AgAlS2 (R-3m), -2.4% uniaxial strain along [1-100] by r2SCAN50 -> theoretical bandgap energy 4.98 eV [expt.: unstrained AgAlS2 (I-42d): band gap = 3.13 eV (single crystal, room-temperature gap)]
AlCuNb₄ (I422) by DFT-r2SCAN -> volume per atom 16.7 Å3/atom